Computed values

formula, space group, functional, f-ion valence in the Hubbard-I approximation, energy to transfer an electron from the valence band to the f shell (Hubbard-I) [eV]
trigonal EuLaO₃, P3m1, "the Hubbard-I limit (on PBEsol, with multiplets scaled to measurement)", 3, 3.0